{"compound": "monoclinic Sc2In2YAlN6", "space_group": "Cm", "method": "PET-OMat-S (machine-learned potential)", "shear modulus (Hill average) [GPa]": 43.83, "Young's modulus (Hill average) [GPa]": 117.8}
{"compound": "trigonal ScAlN2", "space_group": "P3m1", "system": "lattice parameters set to InAlN2 values", "method": "SevenNet-0 (machine-learned potential)", "shear modulus (Hill average) [GPa]": 62.37, "Young's modulus (Hill average) [GPa]": 160.6, "elastic constant C11 [GPa]": 216.6, "elastic constant C12 [GPa]": 78.79, "elastic constant C13 [GPa]": 76.49, "elastic constant C33 [GPa]": 239.7}
{"compound": "rutile hafnium(IV) oxide", "space_group": "P4_2/mnm", "method": "PBEsol", "remark": "doubtful", "shear modulus (Hill average) [GPa]": 103.0, "Young's modulus (Hill average) [GPa]": 267.6, "elastic constant C11 [GPa]": 275.1, "measured": "HfO2 (P21/c): shear modulus = 109.2 GPa (powder, sonic resonance at room temperature); HfO2 (phase not stated): Young's modulus = 220 GPa"}
{"compound": "tetragonal Hg4S3Te", "space_group": "I-42m", "system": "chemically ordered, Fmm2", "method": "LDA", "shear modulus (Hill average) [GPa]": 14.64, "Young's modulus (Hill average) [GPa]": 40.49, "highest zone-centre vibration of the computed cell [cm⁻¹]": 269.4, "energy relative to the P-4m2 order [meV/atom]": -3.781, "Poisson's ratio (Hill average)": 0.383, "longitudinal speed of sound in a polycrystal [km/s]": 3.111}
{"compound": "cubic Ag2Se (disilver selenide)", "space_group": "Pn-3m", "method": "PBE", "shear modulus (Hill average) [GPa]": 0.77, "Young's modulus (Hill average) [GPa]": 2.29, "elastic constant C11 [GPa]": 35.95, "elastic constant C12 [GPa]": 34.17, "elastic constant C44 [GPa]": 0.70}
{"compound": "Ca2AlTaO6", "space_group": "P4/mmm", "method": "PBE", "shear modulus (Hill average) [GPa]": 102.9, "Young's modulus (Hill average) [GPa]": 258.5, "elastic constant C11 [GPa]": 375.5, "elastic constant C12 [GPa]": 88.71, "elastic constant C13 [GPa]": 93.75}
{"compound": "ScAlPAs", "space_group": "Pmn21", "method": "PET-OMat-S (machine-learned potential)", "shear modulus (Hill average) [GPa]": 24.00, "Young's modulus (Hill average) [GPa]": 63.85, "Poisson's ratio (Hill average)": 0.330, "longitudinal speed of sound in a polycrystal [km/s]": 5.439, "transverse speed of sound in a polycrystal [km/s]": 2.737, "elastic Debye temperature [K]": 321.1}
{"compound": "cubic ZrAg5", "space_group": "F-43m", "method": "PET-OMat-S (machine-learned potential)", "shear modulus (Hill average) [GPa]": 39.35, "Young's modulus (Hill average) [GPa]": 103.7, "elastic constant C11 [GPa]": 136.1, "elastic constant C12 [GPa]": 74.53, "elastic constant C44 [GPa]": 46.39, "Poisson's ratio (Hill average)": 0.318}
{"compound": "θ-aluminum(III) oxide", "method": "rigid-ion Morse (force field)", "shear modulus (Hill average) [GPa]": 94.02, "Young's modulus (Hill average) [GPa]": 246.7, "Poisson's ratio (Hill average)": 0.312, "longitudinal speed of sound in a polycrystal [km/s]": 9.521, "transverse speed of sound in a polycrystal [km/s]": 4.980, "elastic Debye temperature [K]": 799.4, "measured": "Al2O3 (R-3c): transverse speed of sound = 6.4 km/s (300 K, isotropic average from single-crystal moduli); Al2O3 (corundum, R-3c): shear modulus = 163.2 GPa (298 K, isotropic average), Poisson's ratio = 0.24; Al2O3 (phase not stated): Young's modulus = 379 GPa (fibre), longitudinal speed of sound = 10.85 km/s (298 K), Debye temperature = 1000 K"}
{"compound": "trigonal MnVP2", "space_group": "P-3m1", "method": "PET-OMat-S (machine-learned potential)", "shear modulus (Hill average) [GPa]": 92.42, "Young's modulus (Hill average) [GPa]": 228.9, "elastic constant C11 [GPa]": 189.4, "elastic constant C12 [GPa]": 72.73, "elastic constant C13 [GPa]": 157.1, "elastic constant C33 [GPa]": 331.7}
{"compound": "trigonal In2PAs", "space_group": "P3m1", "method": "GFN1-xTB (tight binding)", "shear modulus (Hill average) [GPa]": 19.57, "Young's modulus (Hill average) [GPa]": 53.01, "elastic constant C11 [GPa]": 88.33, "elastic constant C12 [GPa]": 48.88, "elastic constant C13 [GPa]": 40.54, "elastic constant C33 [GPa]": 109.3}
{"compound": "trigonal CaZnO2", "space_group": "P3m1", "method": "MACE-MPA-0 (machine-learned potential)", "shear modulus (Hill average) [GPa]": 23.44, "Young's modulus (Hill average) [GPa]": 64.67, "elastic constant C11 [GPa]": 125.7, "elastic constant C12 [GPa]": 73.78, "elastic constant C13 [GPa]": 75.49, "elastic constant C33 [GPa]": 107.6}
{"compound": "cubic Na2TaNbO6", "space_group": "Fm-3m", "method": "PBEsol", "shear modulus (Hill average) [GPa]": 112.0, "Young's modulus (Hill average) [GPa]": 283.2, "elastic constant C11 [GPa]": 453.6, "elastic constant C12 [GPa]": 74.23, "elastic constant C44 [GPa]": 77.52}
{"compound": "Al2PAs", "space_group": "R3m", "method": "SevenNet-0+D3(BJ) (machine-learned potential)", "shear modulus (Hill average) [GPa]": 32.55, "Young's modulus (Hill average) [GPa]": 86.85, "elastic constant C11 [GPa]": 134.6, "elastic constant C12 [GPa]": 64.07, "elastic constant C13 [GPa]": 59.12, "elastic constant C33 [GPa]": 152.5}
{"compound": "monoclinic CdHgSe2", "space_group": "Cm", "method": "PBEsol", "shear modulus (Hill average) [GPa]": 14.60, "Young's modulus (Hill average) [GPa]": 40.03, "Poisson's ratio (Hill average)": 0.371, "longitudinal speed of sound in a polycrystal [km/s]": 3.220, "transverse speed of sound in a polycrystal [km/s]": 1.459, "elastic Debye temperature [K]": 160.3}
{"compound": "Fe2CoPd2Ni", "space_group": "Amm2", "method": "PET-OMat-S (machine-learned potential)", "shear modulus (Hill average) [GPa]": 73.57, "Young's modulus (Hill average) [GPa]": 190.6, "Poisson's ratio (Hill average)": 0.295, "longitudinal speed of sound in a polycrystal [km/s]": 5.146, "transverse speed of sound in a polycrystal [km/s]": 2.774, "elastic Debye temperature [K]": 394.1}
{"compound": "orthorhombic In3Ga2AlSb6", "space_group": "C222", "method": "PBEsol", "shear modulus (Hill average) [GPa]": 24.06, "Young's modulus (Hill average) [GPa]": 61.54, "Poisson's ratio (Hill average)": 0.279, "Vickers hardness (empirical estimate) [GPa]": 3.634, "longitudinal speed of sound in a polycrystal [km/s]": 3.799, "transverse speed of sound in a polycrystal [km/s]": 2.104}
{"compound": "orthorhombic ScAlO3 (scandium orthoaluminate)", "space_group": "Imma", "method": "SevenNet-0 (machine-learned potential)", "shear modulus (Hill average) [GPa]": 86.89, "Young's modulus (Hill average) [GPa]": 229.1, "Poisson's ratio (Hill average)": 0.318, "longitudinal speed of sound in a polycrystal [km/s]": 8.946, "transverse speed of sound in a polycrystal [km/s]": 4.622, "elastic Debye temperature [K]": 720.1, "measured": "ScAlO3 (Pnma): longitudinal speed of sound = 9.25 km/s (polycrystal, bulk density 4.15 g/cm3); ScAlO3 (perovskite, Pnma): shear modulus = 140 GPa (isotropic aggregate value), transverse speed of sound = 5.72 km/s (isotropic aggregate)"}
{"compound": "rhombohedral HfZr3O8", "space_group": "R-3m", "method": "MACE-MPA-0 (machine-learned potential)", "shear modulus (Hill average) [GPa]": 86.88, "Young's modulus (Hill average) [GPa]": 232.0, "elastic constant C11 [GPa]": 347.8, "elastic constant C12 [GPa]": 148.5, "elastic constant C13 [GPa]": 206.6, "elastic constant C33 [GPa]": 292.6}
{"compound": "tetragonal TlGaAl2Sb4", "space_group": "P-4m2", "method": "PET-OMat-S (machine-learned potential)", "shear modulus (Hill average) [GPa]": 22.65, "Young's modulus (Hill average) [GPa]": 57.46, "elastic constant C11 [GPa]": 75.08, "elastic constant C12 [GPa]": 17.05, "elastic constant C13 [GPa]": 31.78, "elastic constant C33 [GPa]": 61.00}
{"compound": "IrNiGeSi", "space_group": "Pmn21", "method": "PET-OMat-S (machine-learned potential)", "shear modulus (Hill average) [GPa]": 70.35, "Young's modulus (Hill average) [GPa]": 184.7}
{"compound": "MgCu2-type CaAl2", "method": "PET-OMAD-S (machine-learned potential)", "shear modulus (Hill average) [GPa]": 36.46, "Young's modulus (Hill average) [GPa]": 89.37, "elastic constant C11 [GPa]": 103.7, "elastic constant C12 [GPa]": 29.60, "elastic constant C44 [GPa]": 36.06, "Poisson's ratio (Hill average)": 0.226, "measured": "Young's modulus = 85.5 GPa (nanoindentation), C11 = 97 GPa"}
{"compound": "monoclinic TaNbAs2O10", "space_group": "Pm", "method": "PET-OMat-S+D3(BJ) (machine-learned potential)", "shear modulus (Hill average) [GPa]": 69.71, "Young's modulus (Hill average) [GPa]": 174.5, "Poisson's ratio (Hill average)": 0.251, "longitudinal speed of sound in a polycrystal [km/s]": 5.953, "transverse speed of sound in a polycrystal [km/s]": 3.431, "elastic Debye temperature [K]": 499.8}
{"compound": "AgGaSn2O6", "space_group": "R3", "method": "SevenNet-0 (machine-learned potential)", "shear modulus (Hill average) [GPa]": 46.61, "Young's modulus (Hill average) [GPa]": 125.7, "elastic constant C11 [GPa]": 249.1, "elastic constant C12 [GPa]": 135.6, "elastic constant C13 [GPa]": 84.67, "elastic constant C33 [GPa]": 177.8}
{"compound": "RhCo3Si4", "space_group": "R3", "method": "MACE-MPA-0 (machine-learned potential)", "shear modulus (Hill average) [GPa]": 117.0, "Young's modulus (Hill average) [GPa]": 302.0, "elastic constant C11 [GPa]": 386.2, "elastic constant C12 [GPa]": 152.2, "elastic constant C13 [GPa]": 165.4, "elastic constant C33 [GPa]": 430.5}
{"compound": "β1-NiZn", "method": "PET-OMAD-S (machine-learned potential)", "shear modulus (Hill average) [GPa]": 74.57, "Young's modulus (Hill average) [GPa]": 193.8, "elastic constant C11 [GPa]": 252.7, "elastic constant C12 [GPa]": 95.46, "elastic constant C13 [GPa]": 137.9, "elastic constant C33 [GPa]": 199.4}
{"compound": "monoclinic CdSnZn2O4", "space_group": "C2/m", "method": "SevenNet-l3i5 (machine-learned potential)", "shear modulus (Hill average) [GPa]": 33.85, "Young's modulus (Hill average) [GPa]": 90.32}
{"compound": "trigonal ZrSSe", "space_group": "P3m1", "method": "MACE-MPA-0+D3(BJ) (machine-learned potential)", "shear modulus (Hill average) [GPa]": 22.56, "Young's modulus (Hill average) [GPa]": 55.78, "elastic constant C11 [GPa]": 126.8, "elastic constant C12 [GPa]": 22.84, "elastic constant C13 [GPa]": 8.14, "elastic constant C33 [GPa]": 39.19}
{"compound": "rhombohedral HfNb6N7", "space_group": "R-3m", "method": "PET-OMat-S (machine-learned potential)", "shear modulus (Hill average) [GPa]": 94.59, "Young's modulus (Hill average) [GPa]": 253.8, "elastic constant C11 [GPa]": 386.0, "elastic constant C12 [GPa]": 191.2, "elastic constant C13 [GPa]": 227.8, "elastic constant C33 [GPa]": 338.0}
{"compound": "orthorhombic CaZrRh2In10", "space_group": "Pmmm", "method": "PET-MAD-S 1.6 (machine-learned potential)", "shear modulus (Hill average) [GPa]": 33.49, "Young's modulus (Hill average) [GPa]": 86.25}
{"compound": "trigonal HgMg3S3Se", "space_group": "P3m1", "method": "PET-OMat-S (machine-learned potential)", "shear modulus (Hill average) [GPa]": 17.14, "Young's modulus (Hill average) [GPa]": 46.20, "elastic constant C11 [GPa]": 74.34, "elastic constant C12 [GPa]": 42.04, "elastic constant C13 [GPa]": 35.65, "elastic constant C33 [GPa]": 79.89}
{"compound": "orthorhombic Ag6AlBi", "space_group": "Pmm2", "method": "PET-MAD-S 1.6 (machine-learned potential)", "shear modulus (Hill average) [GPa]": 17.64, "Young's modulus (Hill average) [GPa]": 49.46, "Poisson's ratio (Hill average)": 0.402, "longitudinal speed of sound in a polycrystal [km/s]": 3.323, "transverse speed of sound in a polycrystal [km/s]": 1.343, "elastic Debye temperature [K]": 170.4}